First-principles data

hcp Al (space group P63/mmc), at 5 GPa
functional: PBEsol
volume: 15.4 Å³ per atom
observed: Al (Fm-3m) at ambient pressure: volume = 16.41 Å³/atom (diffraction)

Ba2TlNbO6 (space group C2/m)
functional: HSE06
shortest distance from Tl to another atom: 2.237 Å

V3Al (space group P4/mmm)
functional: N12
volume: 13.3 Å³ per atom

SrCaCu2As2 (space group P-3m1)
functional: PET-OMAD-S (machine-learned potential)
lowest optical phonon at the zone centre (negative if imaginary): 81.30 cm⁻¹

LaCu (space group P6_3/mmc)
functional: HSE06
formation energy: -0.12 eV per atom

C18H15ClF3NO (space group P1)
functional: HSE06+D3(BJ)
remark: doubtful: it includes the strain energy of another functional's geometry
formation energy: -0.28 eV per atom

Cs2UO2Cl4 (space group C2/m), +0.75% biaxial strain parallel to (001)
functional: MGGAC
remark: doubtful
hole mass (harmonic mean over directions): 5.895 m_e

Ta2AlWN2 (space group P2_1/m)
functional: SevenNet-0 (machine-learned potential)
remark: without LO-TO splitting
highest zone-center phonon: 532 cm⁻¹

Ag7Mg (space group Fmmm)
functional: r2SCAN+SOC
volume: 17.3 Å³ per atom

CaSnC2O6 (space group R-3), +1.5% biaxial strain in the (0001) plane
functional: LDA
volume: 12.5 Å³ per atom

Hf4ZrS6Se4 (space group P3m1)
functional: PET-OMat-S+D3(BJ) (machine-learned potential)
elastic constant C44: 15.00 GPa
Poisson's ratio (Hill average): 0.219

theta-Al2Cu (space group I4/mcm), -1.2% biaxial strain parallel to (100)
functional: HSE06
density of states within about 0.2 eV of the Fermi level: 0.280 states/eV per atom
energy relative to the unstrained cell: 3.061 meV/atom
mean in-plane stress, positive in tension: -2.975 GPa

SrZn3Ga (space group I4mm), (110) biaxial strain, ε_∥ = +1.5%, ε_⊥ = 0
functional: PBEsol
density of states within about 0.2 eV of the Fermi level: 0.458 states/eV per atom
energy relative to the unstrained cell: 3.066 meV/atom
mean in-plane stress, positive in tension: 1.912 GPa

MgCu2SiSSe3 (space group Cm), Cm-type order, 67% pairs of dissimilar atoms
functional: GW (G0W0 from HSE06)
computed band gap: 2.31 eV

C13H11Br2N2Sb (space group Cm), +0.8% biaxial strain parallel to (001)
functional: HSE06
computed band gap: 2.99 eV

SnSi3O8 (space group C2)
functional: r2SCAN
remark: doubtful
hole mass (harmonic mean over directions): 3.601 m_e

Pd12AuPb3 (space group P4/mmm)
functional: PBEsol
volume: 16.1 Å³ per atom

HfZrS2Se2 (space group P1)
functional: r2SCAN+rVV10
energy relative to the Cm order: 0.061 meV/atom

SnPt3S3Se5 (space group Pm)
functional: rev-vdW-DF2
volume: 21.2 Å³ per atom

CoB2O4 (space group C2/c), parallel spins
functional: N12
remark: doubtful: the gap is so narrow that the bands may be crossed or inverted
computed band gap: 0.12 eV

Li6Cu2In (space group Immm), using the Cu2Au6In cell parameters
functional: r2SCAN
density of states within about 0.2 eV of the Fermi level: 0.328 states/eV per atom

LaBi2O4Cl (space group P4/mmm), +0.5% biaxial strain parallel to (001)
functional: vdW-DF-C09
hole mass (harmonic mean over directions): 1.039 m_e

HfAlNbN3 (space group P-3m1), P-3m1-type order, 0% pairs of dissimilar atoms
functional: RPA@r2SCAN
formation energy: -1.34 eV per atom

CdHg3Te4 (space group I-42m), +2% biaxial strain in the (100) plane
functional: optB86b-vdW
computed band gap: 0.00 eV

ZrTa2Mo2C5 (space group C2/m)
functional: WC
remark: doubtful: it includes the strain energy of another functional's geometry
formation energy: -0.51 eV per atom

PdNi12Ag3 (space group P4/mmm)
functional: HSE06
remark: doubtful: it includes the strain energy of another functional's geometry
formation energy: 0.13 eV per atom

TiNbW2Ru4Co8 (space group I4mm)
functional: SevenNet-l3i5 (machine-learned potential)
volume: 12.8 Å³ per atom

UAu2 (space group Cmmm)
functional: PBEsol
volume: 19.5 Å³ per atom
observed: UAu2 (P-3m1): volume = 20.30 Å³/atom (diffraction)

Sr4PdAu3 (space group Pmm2), ε_[001] = +1.5%, uniaxial
functional: r2SCAN
lattice constant a: 4.303 Å
lattice constant b: 4.642 Å
lattice constant c: 11.70 Å
density: 7.449 g/cm³
mean distance to the nearest neighbour: 3.075 Å
shortest distance from Au to its first shell of neighbours: 2.875 Å

Ti3Nb3Pt2 (space group R32)
functional: MS0
formation energy: -0.68 eV per atom

Mg2Sc2Pd3Pt9 (space group Cm), Cm-type order, 42% pairs of dissimilar atoms
functional: HSE06
remark: doubtful: it includes the strain energy of another functional's geometry
formation energy: -0.91 eV per atom

Fe5SnAl4 (space group P4/mmm)
functional: LDA
density of states within about 0.2 eV of the Fermi level: 1.047 states/eV per atom
spin polarisation near the Fermi level: -52.77 %
largest spin moment on one atom: 0.710 μB